First-principles data

compound & symmetry & measured & theory & remark & result \\
\hline
Sn₂OH₂ & #12 & - & vdW-DF & - & electron effective mass 0.48 m₀ \\
Ba₂SrAs₂ & #164 & - & r2SCAN & - & mean atomic volume 36.6 Å^3/atom \\
CoIr₅ & #123 & - & PBEsol & without LO-TO splitting & highest Γ-point phonon frequency 255 cm-1 \\
ordered Sn₀.₅Ge₀.₅Te₁.₇₅Se₀.₂₅ & #1 & - & PET-MAD-S 1.6 (machine-learned potential) & - & bulk modulus B_0 20 GPa \\
Lu₇InO₁₂ & #6 & - & r2SCAN & - & mean distance between the Lu site and its first-shell neighbors 2.321 Å \\
YNi₃Cu₂ & #191 & - & MACE-MPA-0 (machine-learned potential) & - & mean atomic volume 14.2 Å^3/atom \\
Ag2In2SnSb & P-4m2 & - & MACE-MPA-0 (machine-learned potential) & - & elastic tensor component C11 53.96 GPa; elastic tensor component C12 44.46 GPa; elastic tensor component C13 36.15 GPa; elastic tensor component C33 63.24 GPa; elastic tensor component C44 -20.96 GPa \\
rock salt TiC & #225 & volume 10.13 Å³/atom (diffraction) & LDA & - & mean atomic volume 9.6 Å^3/atom \\